At the DFT-LDA level, lutetium oxychloride (LuOCl) in P4/nmm, no. 129 (compare: structure) shows a volume in the local-density approximation of 15.00 Å^3/atom and a formation energy in the local density approximation of -3.329 eV per atom. Experimentally, LuOCl (phase not stated) has a formation enthalpy of -227 kcal/mol (298 K).
According to hybrid DFT (HSE06), KTl2TaTe4 in I-42m has a calculated smallest direct band-gap energy E$_g$,dir of 2.15 eV.
At the DFT (PBE) level, HfGe2 in Cmcm shows an average volume per atom of 18.1 Å^3/atom. In experiments on HfGe2 (Cmcm), the volume is 18.03 Å³/atom (diffraction).
According to DFT (r2SCAN), VMn$_6$Ge$_6$ in Immm, no. 71 has a calculated band gap E$_g$ of 0.00 eV.
According to DFT (PBE), Fe3Al3O8 in R-3m has a maximum local moment m$_{max}$ of 3.54 μB, a J$_s$ of 0.00 T, a magnitude of the spin polarization at the Fermi level of 0.0 % and a ferromagnetic stabilization energy relative to the lowest competing magnetic order of -17 meV per magnetic atom.
At the DFT (r2SCAN) level, NaAgCO$_3$ in C2/m, no. 12 shows an average volume per atom of 12.3 Å^3/atom.
At the DFT (r2SCAN) level, Cs$_4$VP$_2$F$_2$ in I4/mmm, no. 139 shows an average volume per atom of 36.2 Å^3/atom.
According to constrained RPA (on r²SCAN's bands without spin), Rb3Mn2F9 in C2 (bands: r2scan) has a constrained-RPA on-site interaction U for the frontier d manifold of 6.1 eV, an on-site exchange interaction J of the frontier d bands in the constrained random-phase approximation of 0.43 eV, a cRPA U/W ratio of the frontier d bands of 2.61 and a ratio of the intersite electron-transfer energy cost to the hopping-induced orbital broadening of 12.76.